Calculated properties

A neutral V_Ni center in rhombohedral IrNiGe2Si2 (space group R-3m) (cell size N_atoms = 24) was studied in DFT (LDA), where its density of states within about 0.4 eV of the Fermi energy equals 0.313 states/eV per atom.
A neutral V_Hf center in a sheet of Ag2HfCl6 (cell size N_atoms = 36) was studied in DFT-r2SCAN, where its total spin moment ms of the cell equals 4 μB and its largest single-site spin moment (m_max) equals 0.269 μB.
A (100) slab of tetragonal Rb2MgCl2I2 (space group I4/mmm) (7.6-Å-thick slab) was studied in DFT-r2SCAN, where its EA equals 1.67 eV.
A neutral Cu_Ge center in orthorhombic CaCu2GaGe (space group Imm2) (relative to the pure elements, supercell of 25 atoms) was studied in MS-PBEl (remark: doubtful: it includes the strain energy of another functional's geometry), where its formation energy equals 1.02 eV.
Within DFT-r2SCAN, the (010) surface of V2Ni13 (space group P-1) (11.4 Å film) is found to have a WF of 4.62 eV.
Within DFT-PBEsol, rhombohedral CoCuAl3 (space group R3m) (remark: without LO-TO splitting) is found to have a highest phonon wavenumber at q = 0 (without LO–TO splitting) of 339 cm⁻¹.
A neutral Se_Pt center in a sheet of HfSnPtSe6 (cell size N_atoms = 36) was studied in r2SCAN+D3(BJ)-ATM, where its EA equals 5.01 eV.
tetragonal Ru2CoAl2 (space group I4/mmm) was studied in PET-OMat-S (machine-learned potential), where its bulk elastic modulus equals 173 GPa.
Within DFT-r2SCAN, a thin film exposing the (10-10) face of SmCd2 (approximately 9 Å thick, with Li on the outermost Cd sites) is found to have a density of states within about 0.2 eV of the Fermi energy of 1.037 states/eV per atom, a degree of spin polarisation around EF of 50.10 % and a largest single-site spin moment (m_max) of 5.577 μB.
cubic Fe15Si (space group Pm-3m) was studied in DFT-r2SCAN, where its density of states within about 0.4 eV of the Fermi energy equals 0.602 states/eV per atom, its degree of spin polarisation around EF equals -44.54 % and its largest single-site spin moment (m_max) equals 2.817 μB.
Within DFT-r2SCAN, Se substituting for Br in Ba2CN2Br2 (space group C2/m) (1 in 8) is found to have a total spin moment ms of the cell of 1 μB and a largest single-site spin moment (m_max) of 0.752 μB.
Within DFT-HSE06, a (10-11) slab of rhombohedral Rh2Ni3 (space group R-3m) (8.9-Å-thick slab) (remark: doubtful) is found to have a WF of 4.38 eV.
A neutral Zr vacancy in CaHe2ZrF6 (space group Fm-3m) (40-atom cell) was studied in DFT-PBEsol (remark: doubtful: the cell's symmetry or starting geometry may have kept it from a lower structure), where its largest single-site spin moment (m_max) equals 0.657 μB.
A neutral C_i center in trigonal Ge5C (space group P-3m1) (supercell size: 36 atoms, chemical potential limit: Ge-rich) was studied in SevenNet-l3i5 (machine-learned potential) (remark: doubtful: it relaxed to a cell whose proportions differ from the given one's by over 8%), where its formation energy equals -0.81 eV.
Within DFT-PBEsol, a neutral H_i center in orthorhombic CrIr2Rh (space group Amm2) (cell size N_atoms = 32) is found to have a density of states within about 0.4 eV of the Fermi energy of 0.886 states/eV per atom, a degree of spin polarisation around EF of 16.25 %, a total spin moment ms of the cell of 3.208 μB and a largest single-site spin moment (m_max) of 0.696 μB.
The (11-20) surface of MgCu2Se2 (space group R-3m) (15.7 Å film) was studied in mTASK, where its VBM depth below vacuum equals 4.70 eV.
A neutral V_Ni center (10-fold site) in orthorhombic Ni8Sn2Sb (space group Immm) (cell size N_atoms = 33) was studied in DFT-r2SCAN, where its avg. 1NN radial relaxation around the defect (+ outward, − inward) equals -0.021 angstrom and its maximum displacement of a host atom from its unrelaxed position equals 0.123 angstrom.
A (11-20) slab of rhombohedral BaOsF6 (space group R-3m) (7.5-Å-thick slab) was studied in DFT-HSE06, where its surface energy per unit area equals 0.18 J m-2.
A (110) slab of tetragonal Sc5Ir4Ga (space group P4/mmm) (4.5-Å-thick slab) was studied in SG4 (remark: doubtful: it includes the strain energy of another functional's geometry), where its surface energy per unit area equals 1.72 J m-2.
orthorhombic ScTa2Ru (space group Immm) was studied in DFT-r2SCAN, where its volume equals 17.4 Å3/atom.
Within DFT-HSE06, monoclinic CaAl2O4 (space group P21/m) is found to have a unit cell dimension a of 5.553 angstrom, a b of 3.767 angstrom and a c-axis lattice parameter of 7.056 angstrom. Measurements on it find a = 5.556, b = 3.763, c = 7.056 Å (on the paper's own axes).
Within DFT-HSE06, a thin film exposing the (110) face of PtHg (approximately 8 Å thick, with Cd on the outermost Hg sites) is found to have a calculated energy gap of 0.00 eV.
monoclinic Sb2TaVO8 (space group Cm) was studied in DFT-r2SCAN, where its formation enthalpy equals -2.21 eV/atom.
Within HISS, a sheet of HfTiS4 (space group C2/m) (2 layers) is found to have a VBM depth below vacuum of 7.03 eV.
Within DFT-HSE06, a (110) slab of orthorhombic GaAlNAs (space group P2221) (7.1-Å-thick slab) is found to have an EA of 3.92 eV.
The (010) surface of Ta3W2C5 (space group Immm) (8.8 Å film) was studied in DFT-r2SCAN, where its mean nearest-neighbour distance equals 2.142 angstrom, its slab thickness between the outermost nuclei equals 7.187 angstrom and its shortest nearest-neighbor distance equals 2.064 angstrom.
Within DFT-PBEsol, a (001) slab of orthorhombic Hf2TaGe6 (space group C222) (6.9-Å-thick slab) is found to have a WF of 4.03 eV.
Within HISS, a (10-11) slab of trigonal Na2ThAs2 (space group P-3m1) (6.9-Å-thick slab) is found to have an EA of 2.54 eV.
A (11-20) slab of rhombohedral CoPdNi3 (space group R3m) (7.6-Å-thick slab) was studied in BEEF-vdW, where its density of states within about 0.2 eV of the Fermi energy equals 1.375 states/eV per atom, its degree of spin polarisation around EF equals -77.50 % and its largest single-site spin moment (m_max) equals 1.917 μB.
A neutral V_Bi center in tetragonal RbMgBi (space group P4/nmm) (relative to the pure elements, supercell of 24 atoms) was studied in DFT-HSE06 (remark: doubtful: it includes the strain energy of another functional's geometry), where its formation energy equals 3.20 eV.
Within DFT-r2SCAN, F substituting for O (next to 2 Ti and 1 W) in WTiO4 (space group I-4m2) (12.5% F) is found to have a unit cell dimension a of 3.927 angstrom, a c-axis lattice parameter of 8.625 angstrom, an average bond length at the dopant site (3 nearest neighbors) of 2.137 angstrom and a lattice volume change on a per-atom basis of 1.415 %.
Within DFT-r2SCAN, Ti3Cr2Si3 (space group P63/mcm) is found to have a unit cell dimension a of 7.209 angstrom and a c-axis lattice parameter of 4.803 angstrom.